Calculated properties

Bi<sub>2</sub>ScAlO<sub>6</sub> (space group P-6m2, #187) | HSE | calculated E<sub>g</sub> 2.27 eV
Tl<sub>4</sub>PbTe<sub>3</sub> (space group I4/mcm, #140), +1.5% (001) biaxial strain | r²SCAN | calculated E<sub>g</sub> 0.63 eV [experiment: unstrained Tl4PbTe3 (tetragonal, I4/mcm): band gap = 0.19 eV (single crystal, ellipsometry / UV-vis diffuse reflectance)]
KBrF<sub>4</sub> (space group I4/mcm, #140) | HSE06@PBE | calculated E<sub>g</sub> 5.02 eV
NaSb3O9 (space group P6/mmm), +1% biaxial strain in the (0001) plane | GGA-PBE | calculated E<sub>g</sub> 0.00 eV
Zn<sub>3</sub>S<sub>2</sub>Se (space group P-3m1, #164) | SCAN | calculated E<sub>g</sub> 0.00 eV
Ge<sub>3</sub>Si<sub>3</sub>N<sub>8</sub> (space group Pm, #6), +2% (010) biaxial strain | HSE06@PBE | calculated E<sub>g</sub> 4.39 eV
MnS2 (space group Pa-3) | DFT-LDA | calculated E<sub>g</sub> 0.00 eV
InGa<sub>2</sub>AlAs<sub>4</sub> (space group Pm, #6), under uniaxial strain of +0.8% in the [010] direction | HSE06@PBE | calculated E<sub>g</sub> 1.26 eV
Mg<sub>2</sub>Cd<sub>3</sub>ZnTe<sub>6</sub> (space group C222, #21), under uniaxial strain of +1% in the [100] direction | HSE06@PBE | calculated E<sub>g</sub> 1.97 eV
RbGeI<sub>3</sub> (space group P2<sub>1</sub>/m, #11) | GGA-PBE | calculated E<sub>g</sub> 2.34 eV
PdCu<sub>5</sub> (space group C2/m, #12), +1.6% (010) biaxial strain | GGA-PBE | calculated E<sub>g</sub> 0.00 eV
HfO2 (space group P42/nmc), -1% biaxial strain in the (001) plane | HSE06@PBE | calculated E<sub>g</sub> 6.45 eV [experiment: unstrained HfO2 (P21/c): band gap = 5.9 eV]
GeSi<sub>5</sub>N<sub>8</sub> (space group Pm, #6), +1.6% (010) biaxial strain | HSE06@PBE | calculated E<sub>g</sub> 5.48 eV
PtTi<sub>2</sub> (space group Fm-3m, #225) | GGA-PBEsol | calculated E<sub>g</sub> 0.00 eV
SnSiC<sub>2</sub> (space group P3m1, #156) | HSE06@PBE | calculated E<sub>g</sub> 1.56 eV
LiAuB<sub>2</sub>Si<sub>2</sub> (space group P-3m1, #164) | LDA (VWN) | calculated E<sub>g</sub> 0.00 eV